According to PBEsol, the (11-20) surface of FePtNi (P3m1) (5.3 Å film) has a surface energy γ of 2.34 J/m^2.
According to PBEsol, the (11-20) surface of Ce2NiSi3 (P-6m2) (6.0 Å film) has a surface energy γ of 1.60 J/m^2.
At the LDA level, PdBr2 (R-3m) shows a cell volume per atom of 22.1 A^3/atom. Experimentally, PdBr2 (C2/c) has a volume of 27.39 Å³/atom (diffraction).
According to PBEsol, an Al₆Cu₂NiCo(112̄0) slab (P3m1, #156) (8.1 Å film) has an avg. NN distance rNN of 2.391 Å, an extent of the slab's atomic coordinates along the surface normal of 6.212 Å and a shortest nearest-neighbor distance of 2.301 Å.
According to HSE06@PBE, a free-standing 2D crystal of Ga₂SeS (P3m1, #156) (3 layers) has a calculated smallest direct gap of 2.149 eV.
At the PBEsol level, the (0001) surface of Sc2O3 (R-3c) (4.7 Å film) shows a VBM depth below vacuum of 3.96 eV.
At the LDA level, a Hg₂STe(112̄0) slab (P3m1, #156) (8.8 Å film) (remark: doubtful: it includes the strain energy of another functional's geometry) shows a surface energy γ of 0.17 J/m^2.
According to HSE03, a free-standing 2D crystal of V₂Cl₂FBr₃ has a largest single-site spin moment (m_max) of 1.567 μ_B.
According to HSEsol, a neutral native Al interstitial (Alᵢ) in AlGaN₂ (P3m1, #156) (under +1.6% of biaxial strain in the (0001) plane, 32-atom cell) (remark: doubtful) has a net spin magnetisation per cell of 0.500 μ_B and a largest single-site spin moment (m_max) of 0.054 μ_B.
According to LDA, Te substituting for Se (next to 3 Mo) in TaMoS2Se2 (P3m1) (1 in 8) (remark: doubtful: it includes the strain energy of another functional's geometry) has a substitution energy E_sub of 0.66 eV.
According to PBE, SiC (Cm, #8) has a lattice parameter along the a axis of 10.58 Å, a lattice constant b of 3.013 Å and a length of lattice vector c of 7.821 Å.
According to LDA, the neutral N vacancy (VN) (next to 4 Mo and 2 Ti) in MoTiN₂ (Pmm2, #25) (32-atom cell) has a DOS within ~0.4 eV of EF of 0.307 states/eV per atom.